First-principles data

ordered Mg₀.₅Hg₀.₅S in P4̄m2
functional: LDA
average electron effective mass: 0.13 m₀

ordered Mg₀.₅Zn₀.₅Se in P4/mmm
functional: WC
volume per atom: 19.3 Å³/atom

ordered In₀.₄Ga₀.₂Al₀.₄P in R3m, -1% biaxial strain parallel to (101̄0)
functional: GGA-PBEsol
length of lattice vector c: 48.33 Å
calculated density: 3.835 g/cc
average nearest-neighbor distance: 2.381 Å
d_min(P–first shell): 2.334 Å
longest P–neighbour distance in the first coordination sphere: 2.528 Å
ε_zz (z normal to the (101̄0) plane): 0.739 %

ZrCl₃ in P3̄1m
functional: TPSS
DOS at E_F: 0.877 states/eV per atom

Ti₂Fe₁₂Ni₉Si₆ in Fm3̄m
functional: GGA-PBE
net magnetization: 0.78 μB/atom

Ni₄MnC₂Si in I4/mcm
functional: GGA-PBE
volume per atom: 9.8 Å³/atom

Na₃AsS₄ in I4̄3m
functional: HSE06@PBE
theoretical band-gap energy: 2.54 eV

Sc₅InN₆ in P2/m
functional: RPBE
volume per atom: 12.1 Å³/atom

WSe₃ in P4/ncc
functional: rev-vdW-DF2
theoretical band-gap energy: 0.30 eV

SnSSe, 2D sheet, -1.2% in-plane biaxial strain
functional: GGA-PBEsol
wavenumber of the lowest-lying optical phonon at the Brillouin zone centre (negative if imaginary): 134.6 cm⁻¹

Ni in Cmcm
functional: GGA-PBEsol
volume per atom: 10.9 Å³/atom
experiment: Ni (Fm-3m): volume 10.94 Å³/atom (293 K, diffraction)

YSc₂GaN₄ in I4/mmm
functional: SevenNet-l3i5 (machine-learned potential)
wavenumber of the lowest-lying optical phonon at the Brillouin zone centre (negative if imaginary): -115.8 cm⁻¹

Al₃As₂Sb in P3m1, -3% biaxial strain parallel to (112̄0)
functional: GGA-PBE
cell length a: 4.100 Å
length of lattice vector c: 9.926 Å
calculated density: 3.955 g/cc
average nearest-neighbor distance: 2.469 Å
d_min(Al–first shell): 2.438 Å
longest Al–neighbour distance in the first coordination sphere: 2.629 Å

ordered VS₀.₅Se₁.₅ in P3m1, -2% biaxial strain parallel to (0001)
functional: LDA
average DOS within approximately ±0.2 eV of the Fermi level: 0.910 states/eV per atom
spin polarization ratio near the Fermi energy: -4.35 %
maximum atom-resolved spin moment: 0.377 μ_B

ordered AlSe₀.₅S₀.₅ in Pmn2₁, -1.6% uniaxial deformation along [100]
functional: HSE06@PBE
theoretical band-gap energy: 2.45 eV

Li₂GeO₃ in Cmc2₁, +1% biaxial strain parallel to (010)
functional: GGA-PBE
cell length a: 9.789 Å
b: 5.490 Å
length of lattice vector c: 4.981 Å
calculated density: 3.338 g/cc
average nearest-neighbor distance: 1.829 Å
d_min(O–first shell): 1.739 Å
experiment: Li2GeO3 (Cmc21): a = 9.634, b = 5.481, c = 4.843 Å (diffraction, on the paper's own axes); unstrained Li2GeO3 (Cmc21): density 3.5 g/cm³ (single crystal, 293 K, ultrasonic velocity)